O2SrZn (Pnma, No. 62) was studied in r²SCAN, where its shear modulus μ equals 55 GPa and its Young's modulus equals 139 GPa.
A Tl dopant on a Zn site in Ag2C2O6Zn (R-3, No. 148) was studied in r2SCAN, against HSE06's band edges, where its depth of the donor charge transition level from the CBM equals 1.38 eV, its acceptor level above the VBM equals 1.75 eV and its energy separation between the deepest defect level and the nearest band edge equals 1.38 eV.
As3Ge2SbZn2 (C2, No. 5) was studied in r2SCAN+rVV10, where its mass per unit volume equals 5.47 g/cm3, its formation energy with respect to competing phases equals 21 meV per atom and its E_coh per atom equals 3.08 eV/atom.
Within r²SCAN, the B2Co5GaSc2 (110) surface (P4/mbm, No. 127) is found to have a work function Φ of 4.08 eV.
A Li dopant on a Mg site in MgSe2Zn (P-4m2, No. 115) was studied in r2SCAN+rVV10, against HSE06's band edges, where its energy separation between the deepest defect level and the nearest band edge equals 0.61 eV and its acceptor level above the VBM equals 0.61 eV.
Within r²SCAN, the O3RbV (101) surface (Pbcm, No. 57) (remark: perhaps lowered by a distortion) is found to have a γ_surf of 0.38 J/m^2.
CdCsGdS3 (Cmcm, No. 63) was studied in HSE, where its calculated min. direct gap equals 3.74 eV.
Within r2SCAN+rVV10, Cs2Ge2S5 (C2/c, No. 15) is found to have a magnetization M of 0.00 Bohr magnetons per atom.
Within r2SCAN+rVV10, the (101) surface of Tl5Nb2S4Br9 (Immm) is found to have a γ_surf of 0.22 J/m^2.
Within r2SCAN+rVV10, InNaO8W2 (P2/c, No. 13) is found to have a cell volume per atom of 12.1 Å³ per atom. When it is measured, the volume is 12.27 Å³/atom (diffraction).
Within r²SCAN, Ca3Au4 (R-3) is found to have a B0 of 58 GPa.
Within r²SCAN, Ba5Ga4Se10 (C2, No. 5) is found to have a mass per unit volume of 5.05 g/cm3, a formation energy with respect to competing phases of 42 meV per atom and an E_coh per atom of 4.05 eV/atom.
Within r²SCAN, LaGd7Mo12O48 (Cm) is found to have an E_form of -2.69 eV/atom.
Within r²SCAN, La2Ni2Sn (Immm, No. 71) is found to have a mean formation energy of a set of vacancies of 1.36 eV.
GeNbRh (Pnma, No. 62) was studied in r2SCAN+rVV10, where its E_form equals -0.69 eV/atom.
CSi36Ta4W14 (Pm, No. 6) (spin-restricted) was studied in r²SCAN, where its E_form equals -0.24 eV/atom.
Within r2SCAN with independent particles and HSE06's gap, where absorption reaches 1 per μm, B4C (Cm, No. 8) (gap: HSE06, wavelength: 589, thickness: 500) (remark: by direct transitions alone, 0.69 eV above the indirect gap) is found to have an absorption onset (α = 1 μm⁻¹) of 4.49 eV.
Interstitial B in IrSi64 (R-3m) was studied in r²SCAN (remark: with one Si atom pushed out of its site, with the framework broken), where its single-atom boron binding energy in the host equals -1.68 eV.
Within G0W0 with spin-orbit coupling, Li2MgSnS4 (Pmn21) is found to have a calculated bandgap energy of 4.31 eV.
Within r2SCAN+U, at the ground state's structure, K3GdI3Br3 (R3) is found to have a Ce(III) 5d level depth below EC (est.) of 0.84 eV.
Within r2SCAN+rVV10, the Ba3NiO4 (0001) surface (R-3c, No. 167) is found to have a γ_surf of 0.72 J/m^2.
Al2BaSe4 (Cccm, No. 66) was studied in r²SCAN, where its E_form equals -1.53 eV/atom.
Within r²SCAN, perovskite CeO3Sc (remark: the magnetic order is undecided) is found to have a largest local moment of 0.94 μ_B and a μ_0M_s of 0.18 T.
Se4TeZn5 (I-4, No. 82) was studied in DD-r2SCANH with spin-orbit coupling, where its calculated bandgap energy equals 2.57 eV.